Computed values

Hf<sub>3</sub>PtSe<sub>8</sub> [P-3m1] was studied in r2SCAN+D3(BJ) (remark: without LO-TO splitting), where its highest-frequency Γ mode without LO–TO splitting equals 235 1/cm. CuO [P4<sub>2</sub>/mmc] (-0.8% uniaxial strain along [100]) was studied in WC (remark: without LO-TO splitting), where its highest-frequency Γ mode without LO–TO splitting equals 547 1/cm. Measurements on unstrained CuO (monoclinic tenorite, C2/c) find a highest zone-centre phonon of 633.5 cm⁻¹ (powder, in situ Raman). IrSi<sub>2</sub> [I4/mcm] was studied in LDA (remark: without LO-TO splitting), where its highest-frequency Γ mode without LO–TO splitting equals 485 1/cm. Within PET-OMat-S (machine-learned potential), Al<sub>2</sub>CoCuNi [P3m1] (+4.5% shear strain between [0001] and [1-100]) (remark: without LO-TO splitting) is found to have a highest-frequency Γ mode without LO–TO splitting of 398 1/cm. Within SevenNet-0 (machine-learned potential), CuPdTiY [F-43m] (remark: without LO-TO splitting) is found to have a highest-frequency Γ mode without LO–TO splitting of 176 1/cm. Within PBEsol, MgAgInGa [Cm] (remark: without LO-TO splitting) is found to have a highest-frequency Γ mode without LO–TO splitting of 227 1/cm. Within HSE06, KRbMg3GeP4 [P2] (-1.2% uniaxial strain along [001]) (remark: without LO-TO splitting) is found to have a highest-frequency Γ mode without LO–TO splitting of 380 1/cm. AlCuNi<sub>2</sub> [I4/mmm] (-0.5% biaxial strain in the (001) plane) was studied in PET-OMat-S (machine-learned potential) (remark: without LO-TO splitting), where its highest-frequency Γ mode without LO–TO splitting equals 325 1/cm. Within EAM (force field), Co<sub>4</sub>MoTi<sub>5</sub> [P4/mmm] (-1.5% biaxial strain in the (110) plane) (remark: without LO-TO splitting) is found to have a highest-frequency Γ mode without LO–TO splitting of 294 1/cm. Within rVV10, AlSiTe<sub>3</sub> [C2/m] (+0.5% biaxial strain in the (001) plane) (remark: without LO-TO splitting) is found to have a highest-frequency Γ mode without LO–TO splitting of 467 1/cm. Within HSE06, CaO<sub>3</sub>V [Cmcm] (remark: without LO-TO splitting) is found to have a highest-frequency Γ mode without LO–TO splitting of 972 1/cm. Within SevenNet-l3i5 (machine-learned potential), ordered Zn<sub>0.75</sub>Cd<sub>0.25</sub>S<sub>0.25</sub>Se<sub>0.75</sub> [R3m] (remark: without LO-TO splitting) is found to have a highest-frequency Γ mode without LO–TO splitting of 211 1/cm. Within PET-OMat-S (machine-learned potential), Ti4ZnC2Sb [P-6m2] (remark: without LO-TO splitting) is found to have a highest-frequency Γ mode without LO–TO splitting of 608 1/cm. AgBr<sub>4</sub>Cu<sub>2</sub> [I-4] was studied in PBEsol (remark: without LO-TO splitting), where its highest-frequency Γ mode without LO–TO splitting equals 197 1/cm. Ag<sub>2</sub>CaGeS<sub>4</sub> [I222] (-0.75% uniaxial strain along [100]) was studied in PBEsol (remark: without LO-TO splitting), where its highest-frequency Γ mode without LO–TO splitting equals 383 1/cm. CuNi<sub>2</sub>Ta [P4/mmm] was studied in PBEsol (remark: without LO-TO splitting), where its highest-frequency Γ mode without LO–TO splitting equals 225 1/cm. rock-salt MgSe [Fm-3m] (+5.4% shear strain between [110] and [001]) was studied in PBEsol+D3 (remark: without LO-TO splitting), where its highest-frequency Γ mode without LO–TO splitting equals 199 1/cm. HfPtRh [P6<sub>3</sub>/mmc] was studied in PET-MAD-S 1.6 (machine-learned potential) (remark: without LO-TO splitting), where its highest-frequency Γ mode without LO–TO splitting equals 178 1/cm. Within PET-OMat-S (machine-learned potential), F<sub>6</sub>LiTlZr [P312] (remark: without LO-TO splitting) is found to have a highest-frequency Γ mode without LO–TO splitting of 554 1/cm. Within r2SCAN, β-BMo [Cmcm] (-1.6% biaxial strain in the (001) plane) (remark: without LO-TO splitting) is found to have a highest-frequency Γ mode without LO–TO splitting of 676 1/cm. Within PBEsol, CaSc2TiO6 [R-3] (remark: without LO-TO splitting) is found to have a highest-frequency Γ mode without LO–TO splitting of 634 1/cm. Within PET-OMat-S (machine-learned potential), Sc2CoIn [P4/mmm] (-1.5% biaxial strain in the (100) plane, other dimensions held) (remark: without LO-TO splitting) is found to have a highest-frequency Γ mode without LO–TO splitting of 270 1/cm. BaNaO<sub>6</sub>Ti<sub>2</sub> [P4/mmm] was studied in HSE06 (remark: without LO-TO splitting), where its highest-frequency Γ mode without LO–TO splitting equals 711 1/cm. Cu2CoSiSe2Te2 [C2] was studied in PET-OMat-S (machine-learned potential) (remark: not the ground state; without LO-TO splitting), where its highest-frequency Γ mode without LO–TO splitting equals 341 1/cm.